First-principles data

At the r2SCAN level, ScMgSe2I [P2/m] (at the lattice parameters of MgAlSe2I) shows a calculated E_gap of 1.4 eV.

At the GW (G0W0@PBE) level, NaZnCO3F [P-6m2] (at 2 GPa) shows a calculated E_gap of 4.7 eV.

At the LDA level, langasite-type Ba3Ga3Si2TaO14 shows a calculated E_gap of 3.9 eV.

When unstrained ZnO (wurtzite, P63mc) is measured, the band gap is 3.37 eV. At the PBEsol level, B1 zinc monoxide (-3% isotropic strain within the (110) plane) shows a calculated E_gap of 0.9 eV.

At the HSE06@PBE level, In2SeS [P-6m2] shows a calculated E_gap of 1.1 eV.

At the LDA level, iron monoxide (FeO) [F-43m] (at the lattice parameters of FeN) shows a calculated E_gap of 0.0 eV.

According to PBE, TiZr4HfN6 [Cm] (-3.6% isotropic strain within the (100) plane) has a calculated E_gap of 0.0 eV.

According to vdW-DF2, MoWO2S2 [P-6m2] has a calculated E_gap of 0.0 eV.

At the PBEsol level, Pt2Hf2S7Se [Cm] shows a calculated E_gap of 0.5 eV.

In experiments on BAs (zincblende, F-43m), the band gap is 1.82 eV. At the PBE0 level, boron monoarsenide (BAs) [P63/mmc] (remark: doubtful: the run may have ended in a false, metastable or unconverged electronic or spin state) shows a calculated E_gap of 0.0 eV.

According to PBE, double perovskite barium magnesium tungstate (+1.6% isotropic strain within the (001) plane) has a calculated E_gap of 2.8 eV.

At the HSE06 level, Ti2Ag5F13 [C2/m] (+1% isotropic strain within the (001) plane) shows a calculated E_gap of 3.6 eV.

At the PBE level, Al3TiN4 [P-43m] shows a calculated E_gap of 0.0 eV.

According to HSE06, Ga2InPAs2 [P3m1] has a calculated E_gap of 0.9 eV.

At the PBE level, Ti3Ta5C4 [P3m1] shows a calculated E_gap of 0.0 eV.

Measurements on NiO (R-3m) find a band gap of 3.5 eV (4 K, optical reflectivity). According to r2SCAN, nickelous oxide (NiO) [R-3m] has a calculated E_gap of 2.3 eV.